Computed values

Crystal & Space group & System & Method & Remark & Result & experiment \\
\hline
intermetallic ScIn & P4/mmm, tetragonal & Hf$_\text{Sc}$ center, 1 out of 16 & DFT-HSE06 & - & density of states within about 0.4 eV of the Fermi level 0.625 states/eV per atom & - \\
S$_{3}$Se$_{2}$TeZr$_{3}$ & P3m1, trigonal & Ta$_\text{Zr}$ center (next to 6 S), 1 out of 12 & DFT (LDA) & - & density of states within about 0.4 eV of the Fermi level 0.322 states/eV per atom & - \\
Rb3NiO2 & P42/mnm & (100) surface, 6.2 Å film & PBEsol+DMFT & - & largest lasting moment of a d shell in the paramagnet 1.042 μB; largest instantaneous moment of a d shell 1.204 μB & - \\
intermetallic MgY$_{4}$AuZn$_{2}$ & R-3m, rhombohedral & Ag$_\text{Mg}$ center, 1 out of 4 & r2SCAN+rVV10 & - & density of states within about 0.4 eV of the Fermi level 0.690 states/eV per atom & - \\
intermetallic SrCa$_{2}$Al & P4/mmm, tetragonal & (110) surface plane, slab thickness = 10.7 Å & DFT-HSE06 & doubtful: it includes the strain energy of another functional's geometry & surface energy 0.46 J/m2 & - \\
chalcopyrite CuGaS$_{2}$ & I-42d, tetragonal & - & MACE-MPA-0+D3(BJ) (machine-learned potential) & - & volume 18.5 Å³/atom & volume = 18.72 Å³/atom (diffraction) \\
TiBiSe2 & P-6m2 & - & SevenNet-l3i5 (machine-learned potential) & - & elastic constant C44 5.32 GPa; Poisson's ratio (Hill average) 0.347 & - \\
Ge$_{14}$SiSn & R3m, rhombohedral & neutral Cu$_\text{i}$ center, 48 atoms per supercell & DFT-HSE06 & - & calculated gap between filled and empty levels 0.000 eV & - \\
tin zirconium bromide SnZrBr$_{6}$ & R-3, rhombohedral & (11-20) surface plane, slab thickness = 17.1 Å & r2SCAN+D3(BJ)-ATM & - & electron affinity 4.92 eV & - \\
intermetallic NbSn & Cmcm, orthorhombic & (001) surface plane, slab thickness = 11.1 Å & r2SCAN+D3(BJ) & - & calculated band gap 0.00 eV & - \\
gadolinium zirconium oxide Gd$_{2}$ZrO$_{5}$ & Cmcm, orthorhombic & (001) surface plane, slab thickness = 5.4 Å & DFT-HSE06 & - & net magnetic moment 1.75 μB/atom & - \\
cadmium zinc telluride CdZn$_{4}$Te$_{5}$ & I-4, tetragonal & (100) surface plane, slab thickness = 4.9 Å & WC & doubtful: it includes the strain energy of another functional's geometry & surface energy 0.52 J/m2 & - \\
HfTiS2Se2 & Pm & - & r2SCAN+D3(BJ) & - & lattice constant a 6.206 Å; lattice constant b 3.586 Å; lattice constant c 11.96 Å; density 5.598 g/cm³; mean distance to the nearest neighbour 2.498 Å; β of the conventional cell 90.12 ° & - \\
Pd7InGe2 & I4/mmm & (100) surface, 6.0 Å film & rev-vdW-DF2 & - & calculated band gap 0.00 eV & - \\
YTaN2O & Pnma & - & HISS+SOC & - & calculated smallest direct gap 2.535 eV & YTaN2O (alloy, Pnma): band gap = 2.1 eV (diffuse reflectance) \\
RbTlS & C2/m & (110) surface, 12.6 Å film & DFT (LDA) & - & electron affinity 2.27 eV & - \\
Cd$_{3}$SSe$_{2}$ & F222, orthorhombic & - & DFT-PBEsol & doubtful: it relaxed to a cell whose proportions differ from the given one's by over 8% & shear modulus (Hill average) 15.99 GPa; Young's modulus (Hill average) 43.76 GPa; Poisson's ratio (Hill average) 0.368; longitudinal speed of sound in a polycrystal 3.770 km/s; transverse speed of sound in a polycrystal 1.722 km/s; elastic Debye temperature 192.5 K & - \\
beryllium mercury telluride BeHg$_{4}$Te$_{5}$ & Cm, monoclinic & - & DFT-HSE06 & - & calculated smallest direct gap 0.498 eV & - \\
strontium palladium silicide SrPd$_{4}$Si$_{2}$ & P4$_{2}$/mnm, tetragonal & (001) surface plane, slab thickness = 9.4 Å & DFT (LDA) & - & work function 4.00 eV & - \\
La$_{6}$NS$_{2}$Se$_{3}$ & C2/m, monoclinic & (010) surface plane, slab thickness = 18.4 Å & r2SCAN+D4+SOC & doubtful: it includes the strain energy of another functional's geometry & surface energy 1.04 J/m2 & - \\
SrPtAs & P-6m2 & (11-20) surface, 4.3 Å film & DFT-r2SCAN & - & surface energy 0.85 J/m2 & - \\
yttrium gold silicide YAuSi & P6$_{3}$mc, hexagonal & - & DFT-r2SCAN & - & density of states within about 0.2 eV of the Fermi level 0.390 states/eV per atom & - \\
Ta2CrSe4Te2 & P3m1 & Cl substituting for Se (site 4 of 4), 6.25% Cl & SCAN+rVV10 & doubtful: the cells may be in different spin or electronic states, so their differences needn't come from the stated change & net spin moment of the cell 11.73 μB & - \\
intermetallic FePtNi$_{2}$ & I-4m2, tetragonal & - & DFT-r2SCAN & - & net magnetic moment 1.25 μB/atom & - \\
Cs$_{2}$H$_{2}$S$_{4}$Th & P-1, triclinic & Br$_\text{S}$ center (next to 2 Th), 1 out of 16 & DFT-PBEsol & doubtful & calculated widest gap near the Fermi level 2.455 eV & - \\
intermetallic MnFe$_{2}$Ni & P3m1, trigonal & - & r2SCAN+rVV10 & - & density of states within about 0.2 eV of the Fermi level 1.004 states/eV per atom; mean Fermi velocity 2.660 10⁵ m/s; spin polarisation near the Fermi level -70.31 %; largest spin moment on one atom 3.592 μB & - \\
ScZrRuIn & P4mm & - & PET-MAD-S 1.6 (machine-learned potential) & - & formation energy -0.58 eV/atom & - \\
indium gallium selenide InGa$_{3}$Se$_{4}$ & Cm, monoclinic & two-dimensional crystal, 1 ML & rVV10 & doubtful & electron affinity 4.56 eV & - \\
BaCrO4 & I41/amd & (110) surface, 11.1 Å film & DFT-HSE06 & - & ionization energy 7.86 eV & - \\
S$_{5}$Se$_{5}$Sn$_{3}$Zr$_{2}$ & P3m1, trigonal & neutral V$_\text{Se}$ center (site 1 of 5), 45 atoms per supercell & r2SCAN0 & - & calculated widest gap near the Fermi level 1.668 eV; calculated gap between filled and empty levels 1.668 eV & - \\
K2LaO6At & Fm-3m & (110) surface, 9.2 Å film & DFT-HSE06 & - & calculated smallest direct gap 1.983 eV & - \\
intermetallic InAlBi$_{2}$ & I-42d, tetragonal & (110) surface plane, slab thickness = 9.3 Å & DFT-HSE06 & - & ionization energy 4.50 eV & - \\